DFT results

Measurements on SnP3 (R-3m) find a volume of 20.65 Å³/atom (diffraction). At the r2SCAN+rVV10 level, SnP3 (space group R-3m) shows a volume of 21 Å³ per atom.
At the DFT-r2SCAN level, Ba2Pd4Ag3In3 (space group Pmm2) shows a volume of 23 Å³ per atom.
According to DFT-r2SCAN, MnAg2Hg2 (space group C2/m) has a volume of 20 Å³ per atom.
Experiment gives SmRh (Pm-3m) a volume of 20.82 Å³/atom (diffraction). According to DFT-r2SCAN, SmRh (space group Pm-3m) has a volume of 21 Å³ per atom.
At the r2SCAN+D4 level, YNbN2I2 (space group C2/m) shows a volume of 26 Å³ per atom.
According to DFT-PBE, Ca2CoSnO6 (space group P21/c) has a volume of 12 Å³ per atom.
At the DFT-r2SCAN level, Li3CuS2 (space group P3m1) shows a volume of 16 Å³ per atom.
According to r2SCAN+U+rVV10, MnBrCl (space group Pmn21) has a volume of 24 Å³ per atom.
As measured, BaAgP (P63/mmc) has a volume of 25.76 Å³/atom (diffraction). At the DFT-PBE level, BaAgP (space group P63/mmc) shows a volume of 26 Å³ per atom.
At the HSE06+D3 level, Pb5S2Br6 (space group C2/m) shows a volume of 30 Å³ per atom.
According to DFT-PBE, Al(SO4)(OH) (space group C2/c) has a volume of 10 Å³ per atom.
When Na2S (Fm-3m) is measured, the volume is 23.39 Å³/atom (diffraction). At the r2SCAN+rVV10 level, cubic Na2S shows a volume of 23 Å³ per atom.